Computed values

When tetragonal V5MnNi2 (P-4m2, No. 115) (double counting: fixed, bands: pbesol, kelvin: 600) is calculated with PBEsol+DMFT at 600 K with a fixed double counting, paramagnetic, the DMFT spectral gap in the paramagnetic state is 0.0 eV, the mass renormalisation factor within DMFT is 1.55, the DMFT electronic specific heat coefficient per formula unit is 58.9 mJ/(mol K²), the maximum persistent local magnetic moment along one axis in the paramagnetic state (DMFT) is 1.03 μ_B and the highest DMFT-calculated instantaneous local moment along the quantization axis is 2.25 μ_B.
When the (11-1) surface of Li3WO4(OH) (P-1) is calculated with DFT (r2SCAN), the ionisation energy is 6.86 eV.
When quadruple perovskite NdCu3Fe4O12 is calculated with r²SCAN+U (remark: 4f moments left out), the magnetic moment is 0.00 μB per atom.
We ran DFT (r2SCAN) on the (114) surface of Co8Ni3Pt5 (P4/mmm) and found that its surface energy per unit area is 1.90 J/m2.
We ran r²SCAN+U+rVV10 on rhombohedral ZnMn2WO6 (R3, No. 146) and found that its formation enthalpy is -2.06 eV atom⁻¹.
We ran the learned potential PET-MAD, at its own relaxed structure and not DFT's on tetragonal calcium pernitride (I4/mmm, No. 139) and found that its volume after relaxation with a machine learning potential is 12.79 Å³/atom, its MLIP formation energy (MLIP-relaxed structures) is -0.627 eV atom⁻¹ and its ML-potential decomposition energy (negative if stable, all structures relaxed with the same potential) is 8 meV atom⁻¹.
When trigonal CuBiSb2 (P-3, No. 147) is calculated with r²SCAN+rVV10, the formation enthalpy is 0.07 eV atom⁻¹.
When HfSi2N4 (P21/c) is calculated with r²SCAN+rVV10, the magnetic moment is 0.00 μB per atom.
We ran r²SCAN+DMFT at 600 K with a fixed double counting on cubic Co3Ni (Pm-3m, No. 221) (double counting: fixed, bands: r2scan, kelvin: 600) and found that its magnetic-ion PDOS normalized to the total DOS at the poorer DMFT gap edge (0 when the gap is absent or determined by a wide band) is 0.00 % and its mean long-time local moment on cobalt in dynamical mean-field theory is 0.71 μ_B.
When tetragonal CuGe2O5 (I4/mcm, No. 140) is calculated with DFT (r2SCAN), the maximum local moment m_max is 0.69 μ_B, the magnetization is 0.00 T and the energetic preference for ferromagnetism over the lowest-lying alternative ordering is -1 meV per magnetic atom.
When the (100) surface of Heusler Co2FeIn (Fm-3m) is calculated with DFT (r2SCAN), the work function φ is 4.21 eV.
As measured, V2MoO8 (Cmm2) has a volume of 13.18 Å³/atom (diffraction). We ran r²SCAN+rVV10 on V2MoO8 (Pmmn) and found that its atomic volume is 12.9 Å³/atom.
When orthorhombic Ho2Cu2O5 (Pna2_1, No. 33) is calculated with DFT (r2SCAN), the density ρ is 7.70 g/cc and the formation energy ΔEcp relative to the most competing phases is 31 meV atom⁻¹.
We ran r²SCAN+rVV10 on rhombohedral In2SnTe (R3m, No. 160) and found that its atomic volume is 36.0 Å³/atom.
We ran r²SCAN+U, by a search for non-collinear orders on tetragonal Li4Mn8Fe3GaO16 (P-4m2, No. 115) and found that its M_tot (noncollinear) is 7.27 μB per formula unit.
We ran r²SCAN+rVV10 on tetragonal Ga3SbAs2 (P4_2/mmc, No. 131) and found that its formation enthalpy is -0.17 eV atom⁻¹.